At the GGA-PBE level, Ta6InSn in Pm-3, #200 shows a mean atomic volume of 18.9 A^3/atom.
At the HSE level, Cs2AgAuCl6 in I4cm, #108 shows a calculated direct band gap of 2.21 eV.
At the r²SCAN level, La3Mn2Fe3O12 in R3, #146 (remark: the magnetic order is undecided) shows a largest site-resolved magnetic moment of 4.22 Bohr magnetons, a saturation magnetic polarisation J_s of 0.00 T and an energetic preference for ferromagnetism over the lowest-lying alternative ordering of -158 meV per magnetic atom.
At the r²SCAN level, Cr2Al in I4/mmm, #139 shows a formation enthalpy of -0.15 eV per atom. Measurements on it find a formation enthalpy of -32.7 kJ/mol (C11).
At the r²SCAN level, Rb2HgPdF6 in P2_1/c, #14 shows a largest site-resolved magnetic moment of 1.33 Bohr magnetons, a saturation magnetic polarisation J_s of 0.00 T and an energetic preference for ferromagnetism over the lowest-lying alternative ordering of -52 meV per magnetic atom.
According to r2SCAN+D3, Mg(OH)2·2H2O in I-4m2, #119 has a net magnetization of 0.00 μB per atom.
According to r²SCAN, RbCu3O2 in C2/c, #15 has an energy above the convex hull of competing phases of 29 meV atom⁻¹.
At the r²SCAN level, NpF5 in I4/m, #87 shows a theoretical density of 5.77 g/cc, an energy above the convex hull of competing phases of 9 meV atom⁻¹ and a cohesive energy per atom of 5.04 eV per atom.
According to GGA-PBE, NaNbO3 in R3c, #161 has a mean atomic volume of 12.4 A^3/atom. Experiment gives it a volume of 11.93 Å³/atom (84 K, diffraction).
At the r2SCAN+U level, SrMnHf2O6 in Cmcm shows a theoretical density of 7.77 g/cc.
According to GGA-PBE, CoFeF6 in R-3, #148 has a largest site-resolved magnetic moment of 3.72 Bohr magnetons, a saturation magnetic polarisation J_s of 0.11 T and an energetic preference for ferromagnetism over the lowest-lying alternative ordering of -78 meV per magnetic atom.
At the GGA-PBE level, Ba3Y4O9 in R32, #155 shows a theoretical density of 5.46 g/cc, an energy above the convex hull of competing phases of 16 meV atom⁻¹ and a cohesive energy per atom of 6.33 eV per atom.
At the r²SCAN level, CdCr2Se3S in Imm2, #44 shows a largest site-resolved magnetic moment of 2.88 Bohr magnetons and a saturation magnetic polarisation J_s of 0.46 T.
At the r²SCAN level, Er3Re2Si3 in P63/mcm shows a theoretical density of 11.16 g/cc and a DOS at E_F of 0.468 per eV per atom.
At the PBEsol+DMFT at 600 K with a fixed double counting, paramagnetic level, Fe2AlB2 MAB phase (double counting: fixed, kelvin: 600) shows a DMFT spectral gap in the paramagnetic state of 0.0 eV, an effective mass enhancement from dynamical mean-field theory of 2.3, a γ per formula unit (DMFT) of 27.6 mJ/(mol K²), a largest long-time local moment (z component, paramagnetic DMFT) of 0.7 Bohr magnetons and a largest equal-time local moment along one axis in DMFT of 1.80 Bohr magnetons. In experiments on Fe2AlB2 (Cmmm), the band gap is 0 eV (metallic, no gap).
According to GGA-PBE, Cr3P in Pm-3n, #223 has a theoretical density of 7.01 g/cc, an energy above the convex hull of competing phases of -49 meV atom⁻¹, a cohesive energy per atom of 4.31 eV per atom and a DOS at E_F of 0.73 per eV per atom. Experimentally, Cr3P (I-4) has a density of 6.501 g/cm³ (X-ray).
According to HSE, NaLiO in P4/nmm, #129 has a calculated energy band gap of 5.18 eV.
At the r2SCAN+rVV10 level, K5CoO2S in P4/mmm shows a current spin polarization along the optimal direction of 0.0 %, a max. AM spin splitting of 0.00 eV and an average altermagnetic (AM) splitting of opposite-spin bands of 0.000 eV.
At the r2SCAN+U level, NiVF8 in P-1, #2 shows a mean atomic volume of 13.1 A^3/atom.
At the r²SCAN level, Na3BO3 in Imm2, #44 shows a theoretical density of 2.45 g/cc, an energy above the convex hull of competing phases of 27 meV atom⁻¹ and a cohesive energy per atom of 4.68 eV per atom.
At the r2SCAN+rVV10 level, ZnSeO4·H2O in C2/c shows a net magnetization of 0.00 μB per atom.
At the r²SCAN level, Gd2IrGe in Amm2, #38 shows a formation enthalpy of -0.86 eV per atom.
At the G0W0 with spin-orbit coupling level, BiMgO2Cl in P2_1/m, #11 shows a calculated energy band gap of 5.35 eV.
According to r²SCAN, SmZnThN3 in R3m, #160 has a theoretical density of 7.70 g/cc and an energy above the convex hull of competing phases of 31 meV atom⁻¹.